chalcopyrite copper iron sulfide was studied in r2SCAN (remark: without LO-TO splitting), where its maximum zone-center phonon frequency (no LO-TO splitting) equals 361 1/cm.
Within r2SCAN, ordered Zr0.5Ti0.5O2 (I41/a) (remark: without LO-TO splitting) is found to have a maximum zone-center phonon frequency (no LO-TO splitting) of 778 1/cm. Measurements on Zr0.5Ti0.5O2 (zirconium titanate, Zr/Ti disordered, Pbcn) find a highest zone-centre phonon of 790 cm⁻¹ (powder, Raman spectroscopy).
Within r²SCAN+U, Fe(SeO4)F (C2/c) (remark: without LO-TO splitting) is found to have a maximum zone-center phonon frequency (no LO-TO splitting) of 927 1/cm.
BaAg(SeO3)2 (C2/c) was studied in r2SCAN (remark: has imaginary modes; without LO-TO splitting), where its maximum zone-center phonon frequency (no LO-TO splitting) equals 855 1/cm.